DFT results

Compound & Symmetry & System & Method & Remark & Result & experiment \\
\hline
LaBi$_{3}$ & No. 221 & - & DFT-PBEsol & - & average volume per atom 30.1 Å³ per atom & - \\
Al$_{5}$BN$_{6}$ & No. 156 & under an applied pressure of 10 GPa & GW (G0W0@PBE) & - & computed bandgap 6.18 eV & - \\
ScInN2 & P4/mmm & - & DFT-PBEsol & - & average volume per atom 11.9 Å³ per atom & - \\
Sn$_{7}$Si & No. 8 & +1.5% biaxial strain parallel to (001), zero out-of-plane strain & DFT-PBEsol & - & mean nearest-neighbor separation 2.743 angstrom; shortest bond length from Si to its first coordination sphere 2.661 angstrom; maximum first-shell Si–neighbour separation r$_{max}$ 2.711 angstrom & - \\
LaYTe6 & Amm2 & - & DFT (LDA) & - & average DOS within approximately ±0.2 eV of the Fermi level 0.274 states/eV per atom & - \\
KFeHf$_{2}$O$_{6}$ & No. 38 & - & DFT-PBEsol & doubtful & harmonic average of the effective mass of holes over crystal directions 1.977 mₑ & - \\
BaZrFe$_{4}$P$_{4}$ & No. 12 & (100) plane strained biaxially by +1.6% & DFT-PBE & - & average DOS within approximately ±0.2 eV of the Fermi level 0.640 states/eV per atom; mean in-plane stress σ$_{∥}$ (positive = tensile) 4.111 GPa & - \\
Sn$_{2}$ZnO$_{3}$ & No. 12 & (001) plane strained biaxially by +1% & HSE06@PBE & - & computed min. direct gap 2.392 eV & - \\
Li$_{2}$CoCl$_{4}$ & No. 65 & (001) plane strained biaxially by -4.5% & DFT-PBE & - & total magnetic moment per atom 0.43 Bohr magnetons per atom & unstrained Li2CoCl4 (Cmmm): saturation moment per atom = 0.34 μB (powder, in a saturating field, 2.5 K, SQUID magnetisation at 70 kOe) \\
TaSiC$_{2}$ & No. 186 & - & DFT-r2SCAN & - & calculated density 7.858 g/cm³; mean nearest-neighbor separation 1.961 angstrom; a-axis lattice constant 3.218 angstrom; c-axis lattice parameter 10.98 angstrom; average nearest-neighbor distance at the 4-coordinate Ta site 2.079 angstrom & - \\
1T-hafnium disulphide & No. 164 & - & GW (G0W0@LDA) & - & computed bandgap 1.88 eV & band gap = 1.96 eV (1T octahedral layered) \\
NbMo & No. 166 & - & RPBE & - & enthalpy of formation 0.25 eV per atom & - \\
TaTiS$_{2}$Se$_{2}$ & No. 156 & - & PBE+D3(BJ) & - & enthalpy of formation -1.06 eV per atom & - \\
Ga$_{3}$AlN$_{4}$ & No. 6 & under an applied pressure of 5 GPa & DFT-PBEsol & - & maximum first-shell Al–neighbour separation r$_{max}$ 1.888 angstrom; volumetric strain -2.428 % & - \\
W$_{3}$GeSi$_{5}$ & No. 8 & - & PET-OMat-S (machine-learned potential) & - & G$_{VRH}$ 151.4 GPa; aggregate Young's modulus Y (VRH) 365.2 GPa; Poisson's ratio from the Hill-averaged bulk and shear moduli 0.206; longitudinal acoustic velocity (polycrystalline average) 6.358 km/s; polycrystalline transverse sound velocity 3.870 km/s; θ$_{D}$ from elastic constants 528.7 K & - \\
GaAlPBi & No. 1 & - & DFT-PBE & - & average volume per atom 26.5 Å³ per atom & - \\
Ge$_{2}$PbC$_{3}$ & - & two-dimensional (2D) nanosheet, isotropic in-plane strain of +2.4% & DFT-PBE & - & average DOS within approximately ±0.2 eV of the Fermi level 0.154 states/eV per atom & - \\
chromium(III) bromide (CrBr$_{3}$) & - & two-dimensional (2D) nanosheet & DFT-PBE & - & largest on-site spin moment 2.738 μ_B & - \\
hexagonal close-packed nickel & - & - & DFT-PBEsol & - & a-axis lattice constant 2.449 angstrom; c-axis lattice parameter 4.021 angstrom; calculated density 9.329 g/cm³; mean nearest-neighbor separation 2.449 angstrom & a = 2.5, c = 4.09 Å (hexagonal, condensed from nickel vapour); Ni (fcc, Fm-3m): density = 8.9 g/cm³ (298 K) \\
TaTi3Si4 & Pmmm & - & DFT-PBEsol & - & average DOS within approximately ±0.2 eV of the Fermi level 0.577 states/eV per atom & - \\
Ge$_{3}$Si$_{3}$C$_{2}$ & No. 156 & - & PW91 & - & average DOS within approximately ±0.2 eV of the Fermi level 0.208 states/eV per atom & - \\
ZrSn3S8 & R-3m & +3% biaxial strain in the (0001) plane, other dimensions held & DFT-PBEsol & - & computed bandgap 0.59 eV & - \\
Zr$_{2}$AgC & No. 194 & +1% biaxial strain parallel to (0001), zero out-of-plane strain & DFT-PBEsol & - & mean nearest-neighbor separation 2.477 angstrom; shortest bond length from C to its first coordination sphere 2.285 angstrom; maximum first-shell C–neighbour separation r$_{max}$ 2.285 angstrom & - \\
SnGeSi$_{2}$O$_{8}$ & No. 71 & - & PBE+D3 & - & average volume per atom 9.6 Å³ per atom & - \\
zinc-blende cadmium sulphide & - & uniaxially strained by -1.5% along [001] & GW (G0W0@PBE) & - & computed min. direct gap 1.892 eV & unstrained CdS (sphalerite, F-43m): band gap = 2.42 eV (298 K) \\
Sn$_{4}$Se$_{5}$S$_{3}$ & No. 8 & (010) plane strained biaxially by +1% & HSE06@PBE & - & computed min. direct gap 1.048 eV & - \\
Ga$_{3}$PAsSb & No. 44 & - & r2SCAN+rVV10 & - & enthalpy of formation -0.33 eV per atom & - \\
Hf$_{2}$ZrCN$_{2}$ & No. 44 & - & PET-OMat-S (machine-learned potential) & - & average volume per atom 12.1 Å³ per atom & - \\
RuNb$_{4}$VN$_{6}$ & No. 156 & - & DFT-PBEsol & - & average volume per atom 10.0 Å³ per atom & - \\
Y$_{2}$AlAs$_{3}$ & No. 187 & - & PET-MAD-S 1.6 (machine-learned potential) & - & lowest Γ-point phonon frequency excluding acoustic modes (imaginary reported as negative) 45.30 1/cm & - \\
NbAl5 & P6322 & - & DFT-PBEsol & doubtful: it includes the strain energy of another functional's geometry & enthalpy of formation -0.21 eV per atom & - \\
Li$_{2}$CuAs & No. 225 & - & DFT-PBEsol & doubtful: the cell is unstable against strain in DFT & single-crystal elastic constant C11 40.28 GPa; single-crystal elastic constant C12 69.11 GPa; single-crystal elastic constant C44 68.93 GPa & - \\